Simulation summary

1. HfSiC2 (R3m): PET-OMat-S (machine-learned potential) V/N 13.4 Å³ per atom
2. TiNbN2 (P4/mmm): PBE V/N 10.3 Å³ per atom
3. Ba2ZrTiO6 (#123), initial structure: P4/mmm: SevenNet-l3i5+D3(BJ) (machine-learned potential) V/N 14.0 Å³ per atom
4. In2TeSe (#123): rev-vdW-DF2 V/N 26.4 Å³ per atom
5. LiBiO2 (#99): revPBE+D3(BJ) V/N 13.5 Å³ per atom [experimental value: LiBiO2 (Ibam): volume 14.51 Å³/atom (diffraction)]
6. GeSiO4 (Cc): rigid-ion Morse (force field) (remark: doubtful: it relaxed to a cell whose proportions differ from the given one's by over 8%) V/N 20.6 Å³ per atom
7. WSSe (#164), -1% (0001) biaxial strain: PBE+D3(BJ) V/N 18.3 Å³ per atom
8. orthorhombic GeS, -2.4% (100) biaxial strain: rev-vdW-DF2 V/N 20.0 Å³ per atom [experimental value: unstrained GeS (Pnma): volume 20.48 Å³/atom (diffraction)]
9. Mg6S2Se3Te (P3m1): r2SCAN V/N 26.1 Å³ per atom
10. Sc2RuBiO6 (#146), +0.75% (0001) biaxial strain: MACE-MPA-0 (machine-learned potential) V/N 12.9 Å³ per atom
11. LiNi3Cu3Sn (#38), -0.8% (100) biaxial strain: PBEsol V/N 12.0 Å³ per atom
12. wurtzite GaN, uniaxial strain ∥ [1-100]: +1.2%: PET-OMAD-S (machine-learned potential) V/N 11.4 Å³ per atom [experimental value: unstrained GaN (P63mc): volume 11.52 Å³/atom (diffraction)]